Simulation summary

Crystal	Space group	Case	Functional	Remark	Result	expt.
AsNO	Cc	-	r2SCAN meta-GGA	doubtful	hole mass (harmonic mean over directions) 2.211 m_e	-
FeCo2Pt	P4/mmm	-	DFT (PBEsol)	without LO-TO splitting	highest zone-center phonon 246 cm-1	-
NbPtS2Se2	Pm	-	rev-vdW-DF2	-	computed band gap 0.00 eV	-
GeLiP	R3m, rhombohedral	-	DFT (PBEsol)	doubtful: the gap is so narrow that the bands may be inverted	electron effective mass 0.29 m_e	-
Cd4S3Te3Zn2	Cm, monoclinic	-	evGW0@r²SCAN	-	computed band gap 1.24 eV	-
ClO4Sc2Sm	P4/mmm, tetragonal	-	SevenNet-l3i5 (machine-learned potential)	-	volume 15.6 Å³/atom	-
AlCo2Pb2	P-3m1, trigonal	-	MACE-MPA-0 (machine-learned potential)	-	bulk modulus 38 GPa	-
C2N2Se	Cmce, orthorhombic	4 GPa	r²SCAN+D3(BJ)	without LO-TO splitting	highest zone-center phonon 2284 cm-1	-
C4H10N2O4	P2_12_12_1, orthorhombic	-	r²SCAN+rVV10	-	volume 7.7 Å³/atom	volume 8.11 Å³/atom (diffraction)
MgCdRh8Zn4Ge2	I4/mmm	-	HSE06 hybrid DFT	-	volume 13.9 Å³/atom	-
C6H9InF3NO	P2_1/c, monoclinic	-	DFT-LDA	doubtful: it includes the strain energy of another functional's geometry	formation energy -0.73 eV/atom	-
yttrium oxytelluride (Y2O2Te)	I4/mmm, tetragonal	(110) biaxial strain, ε = +1%	optB88-vdW	doubtful	electron effective mass 1.93 m_e	-
C4H10O	P1, triclinic	-	SCC-DFTB+LJ (tight binding)	-	electron effective mass 1.04 m_e	-
Cr5TlV6	Immm, orthorhombic	-	r2SCAN meta-GGA	-	density 8.148 g/cm³; mean distance to the nearest neighbour 2.468 Å; lattice constant a 4.212 Å; lattice constant b 5.999 Å; lattice constant c 12.42 Å; mean distance from the Tl site to its 14 nearest neighbours 2.813 Å	-
Pd4Se	P-42_1c, tetragonal	-	DFT (PBEsol)	-	volume 15.4 Å³/atom	-
CaCu	Pm-3m, cubic	-	mBEEF	-	computed band gap 0.00 eV	-
Bi2InMgMn4Pd8	C2/m, monoclinic	-	DFT (PBEsol)	-	magnetic moment 1.09 μB/atom	-
Co5Ir2Pt3	P3m1, trigonal	-	DFT (PBEsol)	-	density of states within about 0.2 eV of the Fermi level 1.235 states/eV per atom; spin polarisation near the Fermi level -16.27 %; largest spin moment on one atom 1.812 μB	-
Al6BInN8	P3m1, trigonal	-	rev-vdW-DF2	-	computed band gap 1.40 eV	-
krypton (Kr)	P6_3/mmc, hexagonal	-	LDA (VWN)	doubtful	hole mass (harmonic mean over directions) 2.892 m_e	-
C2H6Hg	P2_1/c, monoclinic	2 GPa	HSE06+D3	-	lattice constant a 7.020 Å; lattice constant b 7.686 Å; lattice constant c 7.144 Å; density 4.482 g/cm³; mean distance to the nearest neighbour 1.201 Å; shortest distance from H to its first shell of neighbours 1.086 Å	-
Al7As2PSb4	R3m, rhombohedral	2 GPa	HSE06 hybrid DFT	-	change in volume -2.879 %	-
Al3Cu2Ni	P4mm, tetragonal	-	revTPSS	-	density of states within about 0.2 eV of the Fermi level 0.184 states/eV per atom	-
C4Ca3Co	C2/m, monoclinic	-	SevenNet-0 (machine-learned potential)	doubtful: it relaxed to a cell whose proportions differ from the given one's by over 8%	formation energy -0.17 eV/atom	-